{"formula": "ordered Mg0.5Zn0.5O(11-20) slab", "sg": "P3m1", "case": "thickness t = 9.8 Å", "xc": "DFT-PBE", "electron affinity [eV]": 3.58}
{"formula": "ZrHfO4", "sg": "P-4m2", "case": "Ta substituting for Hf, 1 in 4", "xc": "BLYP", "remark": "doubtful: the moment doesn't fit the electron count, so bands are partly filled on this k-mesh", "net spin moment of the cell [μB]": 0.787, "largest spin moment on one atom [μB]": 0.283}
{"formula": "Pb2Sn2Ge4SeS7", "sg": "Cm", "xc": "optB86b-vdW", "remark": "doubtful: it includes the strain energy of another functional's geometry", "formation energy [eV/atom]": -0.51}
{"formula": "Al4CuRu", "sg": "P4/mmm", "case": "neutral C at an interstitial site, 24-atom host supercell, chemical potentials taken from the elemental phases", "xc": "DFT-PBEsol", "formation energy [eV]": 1.00}
{"formula": "FeS", "sg": "P4/nmm", "case": "Sb dopant on a S site, Sb doping level: 6.25%", "xc": "rev-vdW-DF2", "density of states within about 0.4 eV of the Fermi level [states/eV per atom]": 0.667}
{"formula": "ordered ZnSe0.5Te0.5", "sg": "P3m1", "experimental value": "ZnSe0.5Te0.5 (alloy, F-43m): band gap = 2.3 eV", "xc": "PBE0", "theoretical band gap [eV]": 2.24}
{"formula": "alpha-Pd3Mg", "sg": "I4/mmm", "case": "neutral vacancy on the Pd sublattice (site 2 of 3), 32 atoms per supercell", "xc": "DFT-PBE", "mean outward shift of the defect site's first shell of neighbours [Å]": -0.030, "largest shift of a host atom [Å]": 0.060}
{"formula": "MoTiN2", "sg": "P3m1", "case": "Sb dopant on a Mo site (site 1 of 2), 1 of 8 replaced", "xc": "DFT-PBEsol", "lattice constant a [Å]": 2.880, "lattice constant c [Å]": 11.03, "mean distance from the doped site to its 6 nearest neighbours [Å]": 2.293, "change in volume per atom [%]": 2.495}
{"formula": "SiC", "sg": "C2/m", "case": "P dopant on a Si site (3-fold site), 1 of 36 replaced", "experimental value": "undoped SiC (α, P63mc): band gap = 2.9 eV (indirect, approximate)", "xc": "r2SCAN+D4", "theoretical widest gap near the Fermi level [eV]": 0.407, "theoretical gap between filled and empty levels [eV]": 0.000}
{"formula": "Cs2Pb2BrCl5", "sg": "I4/mmm", "xc": "DFT-PBEsol", "mean electron effective mass [m_e]": 0.22}
{"formula": "Zn2Na2S3", "sg": "P21/c", "xc": "PET-OMAD-S (machine-learned potential)", "formation energy [eV/atom]": -0.91}
{"formula": "TaTiSiGe", "sg": "Pmm2", "xc": "DFT-r2SCAN", "remark": "doubtful: it includes the strain energy of another functional's geometry", "formation energy [eV/atom]": -0.30}
{"formula": "antiperovskite PbCa3O", "sg": "Pm-3m", "case": "Cl dopant on an O site, 1 of 7 replaced", "xc": "DFT-r2SCAN", "lattice constant a [Å]": 4.910, "mean distance from the doped site to its 6 nearest neighbours [Å]": 2.679, "change in volume per atom [%]": 3.960}
{"formula": "Cu2Ni(001) slab", "sg": "I4/mmm", "case": "thickness t = 15.8 Å", "xc": "SevenNet-l3i5 (machine-learned potential)", "surface energy [J/m2]": 1.47}
{"formula": "Bi3SbSe3Te3", "case": "As dopant on a Se site (next to 3 Bi) in a sheet, 1 of 6 replaced", "xc": "DFT-r2SCAN", "work function [eV]": 5.58}
{"formula": "Ti3SnS8", "sg": "P-3m1", "case": "sheet, 2 layers", "xc": "r2SCAN+rVV10", "electron affinity [eV]": 6.37}
{"formula": "AlNbTiC(10-10) slab", "sg": "P-3m1", "case": "thickness t = 8.0 Å", "xc": "DFT-PBE", "remark": "doubtful: it includes the strain energy of another functional's geometry", "surface energy [J/m2]": 2.69}
{"formula": "MoW2NbSe8", "sg": "Pmm2", "case": "neutral vacancy on the W sublattice (site 1 of 2), 24-atom host supercell, chemical potentials taken from the elemental phases", "xc": "PET-OMat-S (machine-learned potential)", "remark": "doubtful: it includes the strain energy of another functional's geometry", "formation energy [eV]": 4.27}
{"formula": "alpha-Ti", "sg": "P63/mmc", "case": "neutral single vacancy, 36-atom host supercell, chemical potentials taken from the elemental phases", "experimental value": "Ti (P63/mmc): vacancy formation energy = 1.27 eV", "xc": "r2SCAN+rVV10", "remark": "doubtful: it includes the strain energy of another functional's geometry", "formation energy [eV]": 2.45}
{"formula": "Fe", "sg": "I4/mmm", "case": "substitutional Ru dopant, 1 of 32 replaced", "xc": "MACE-MPA-0 (machine-learned potential)", "remark": "doubtful", "substitution energy [eV]": 0.44}
{"formula": "GaTe", "sg": "R3m", "case": "sheet, 3-layer stack", "experimental value": "GaTe (C2/m): ionisation energy = 4.95 eV", "xc": "DFT (LDA)", "remark": "doubtful", "ionization energy [eV]": 4.93}
{"formula": "CaAsTe3", "sg": "R-3", "case": "sheet, 2 layers", "xc": "HSE06@PBE", "theoretical smallest direct gap [eV]": 1.406}
{"formula": "TeMoO6", "sg": "P4mm", "xc": "DFT-PBEsol", "highest zone-centre vibration of the computed cell [cm⁻¹]": 955.7}
{"formula": "ZrGeO4", "sg": "I-4m2", "xc": "DFT-PBE", "lattice constant a [Å]": 3.852, "lattice constant c [Å]": 10.31, "density [g/cm³]": 4.946, "mean distance to the nearest neighbour [Å]": 1.952, "shortest distance between two atoms [Å]": 1.913}
{"formula": "Ge3N4", "sg": "I-43d", "case": "neutral Ge self-interstitial, 28 atoms per supercell", "xc": "DFT-PBE", "largest shift of a host atom [Å]": 1.118}
{"formula": "In3GaSe4", "sg": "P3m1", "case": "S substituting for Se (site 4 of 4), 1 in 16", "xc": "PBE+D3(BJ)", "substitution energy [eV]": -0.26}
{"formula": "monoclinic AlGaO3(100) slab", "case": "thickness t = 5.9 Å", "xc": "DFT-PBEsol", "surface energy [J/m2]": 0.52}
{"formula": "rock-salt TaC(001) slab", "sg": "Fm-3m", "case": "thickness t = 13.3 Å", "experimental value": "work function = 4.3 eV ((001) face, experiment quoted from Aizawa)", "xc": "DFT-PBE", "work function [eV]": 3.57}
{"formula": "GaIn3SbP3", "sg": "R3m", "xc": "DFT-PBE", "shear modulus (Hill average) [GPa]": 28.91, "Young's modulus (Hill average) [GPa]": 73.56, "highest zone-centre vibration of the computed cell [cm⁻¹]": 295.1, "energy of mixing from In4SbP3 and Ga4SbP3 in the P-43m structure [meV/atom]": 13.91, "Poisson's ratio (Hill average)": 0.272, "Vickers hardness (empirical estimate) [GPa]": 4.365}
{"formula": "Li3Al2GaO6", "sg": "C2/m", "xc": "revPBE", "formation energy [eV/atom]": -2.30}
{"formula": "Ti3TaSi4", "sg": "Pmmm", "case": "W dopant on a Ta site, 1 of 4 replaced", "xc": "PET-OMat-S (machine-learned potential)", "substitution energy [eV]": 0.69}
{"formula": "AlInS3", "sg": "Cm", "case": "sheet, 3-layer stack", "xc": "PBE+D3(BJ)", "hole mass (harmonic mean over directions) [m_e]": 0.513}